First-principles data

According to PBE, Pb4SeSTe2 [P2/m, #10] (remark: without LO-TO splitting) has a maximum zone-center phonon frequency (no LO-TO splitting) of 149 1/cm.
According to MACE-MPA-0 (machine-learned potential), thulium nitride (TmN) [Fm-3m, #225] (remark: not the ground state; without LO-TO splitting) has a maximum zone-center phonon frequency (no LO-TO splitting) of 226 1/cm.
Experimentally, ZrC (Fm-3m) at ambient pressure has a zone-centre TO phonon of 13 THz (zone-centre optical mode, TO and LO not distinguished). According to PBEsol, rock-salt zirconium monocarbide [Fm-3m, #225] (at 5 GPa) (remark: without LO-TO splitting) has a maximum zone-center phonon frequency (no LO-TO splitting) of 460 1/cm.
At the PBE level, rhodium metal (Rh) [P63/mmc, #194] (remark: without LO-TO splitting) shows a maximum zone-center phonon frequency (no LO-TO splitting) of 236 1/cm.
According to PET-OMat-S+D3(BJ) (machine-learned potential), ScIn2N3 [Cmc21, #36] (remark: without LO-TO splitting) has a maximum zone-center phonon frequency (no LO-TO splitting) of 592 1/cm.
According to PET-MAD-S 1.6+D3(BJ) (machine-learned potential), NbIr2BiS8 [Pmn21, #31] (remark: without LO-TO splitting) has a maximum zone-center phonon frequency (no LO-TO splitting) of 395 1/cm.
At the CHGNet 0.3.0 (machine-learned potential) level, hexagonal lithium phosphide [P63/mmc, #194] (+1% biaxial strain in the (0001) plane) (remark: without LO-TO splitting) shows a maximum zone-center phonon frequency (no LO-TO splitting) of 426 1/cm.
At the SevenNet-0 (machine-learned potential) level, Zr2LaBaO6 [Fm-3m, #225] (remark: without LO-TO splitting) shows a maximum zone-center phonon frequency (no LO-TO splitting) of 734 1/cm.
At the PBE+D3(BJ) level, BiPF10 [P-1, #2] (remark: without LO-TO splitting) shows a maximum zone-center phonon frequency (no LO-TO splitting) of 897 1/cm.
According to r2SCAN, CdZnSSe [Pmm2] (+2.25% biaxial strain in the (100) plane) (remark: without LO-TO splitting) has a maximum zone-center phonon frequency (no LO-TO splitting) of 261 1/cm.
At the MACE-MPA-0 (machine-learned potential) level, TiRuBi2O6 [R-3, #148] (remark: without LO-TO splitting) shows a maximum zone-center phonon frequency (no LO-TO splitting) of 551 1/cm.
At the PBEsol level, B1 scandium monosulfide (+1.5% biaxial strain in the (110) plane) (remark: without LO-TO splitting) shows a maximum zone-center phonon frequency (no LO-TO splitting) of 323 1/cm.
According to PET-OMat-S (machine-learned potential), Sr3Ba3Ge2S2 [P-4m2, #115] (remark: without LO-TO splitting) has a maximum zone-center phonon frequency (no LO-TO splitting) of 277 1/cm.
According to PET-MAD-S 1.6 (machine-learned potential), Zn3Se2Te [P3m1] (remark: without LO-TO splitting) has a maximum zone-center phonon frequency (no LO-TO splitting) of 239 1/cm.
At the LDA level, germanium(II) oxide (GeO) [P4/nmm, #129] (at 1.5 GPa) (remark: without LO-TO splitting) shows a maximum zone-center phonon frequency (no LO-TO splitting) of 530 1/cm.
In the lab, unstrained GaP (zinc blende, F-43m) shows a highest zone-centre phonon of 367 cm⁻¹ (Raman spectroscopy). At the PBE level, gallium(III) phosphide (GaP) [R-3m, #166] (-2.4% biaxial strain in the (10-10) plane) (remark: without LO-TO splitting) shows a maximum zone-center phonon frequency (no LO-TO splitting) of 471 1/cm.
At the r2SCAN level, KMgAs [P4/nmm] (remark: without LO-TO splitting) shows a maximum zone-center phonon frequency (no LO-TO splitting) of 302 1/cm.
According to SevenNet-l3i5 (machine-learned potential), ZnCdMgO3 [Cm, #8] (+1.5% shear strain between [010] and [001]) (remark: without LO-TO splitting) has a maximum zone-center phonon frequency (no LO-TO splitting) of 524 1/cm.
At the PBEsol level, TaTiC2 [Pmmn, #59] (+2.4% uniaxial strain along [100]) (remark: without LO-TO splitting) shows a maximum zone-center phonon frequency (no LO-TO splitting) of 657 1/cm.
At the PET-OMat-S (machine-learned potential) level, IrRu2NbO8 [Cmm2, #35] (remark: without LO-TO splitting) shows a maximum zone-center phonon frequency (no LO-TO splitting) of 732 1/cm.
According to PET-OMAD-S (machine-learned potential), Al2AsSb [R3m, #160] (remark: without LO-TO splitting) has a maximum zone-center phonon frequency (no LO-TO splitting) of 350 1/cm.
At the GFN1-xTB (tight binding) level, InAsAl2P4 [P3m1, #156] (remark: without LO-TO splitting) shows a maximum zone-center phonon frequency (no LO-TO splitting) of 380 1/cm.
According to PET-OMat-S (machine-learned potential), Ni2PtFe4 [R-3m, #166] (remark: without LO-TO splitting) has a maximum zone-center phonon frequency (no LO-TO splitting) of 286 1/cm.
At the SevenNet-l3i5 (machine-learned potential) level, NbHf7N8 [C2/m, #12] (remark: without LO-TO splitting) shows a maximum zone-center phonon frequency (no LO-TO splitting) of 517 1/cm.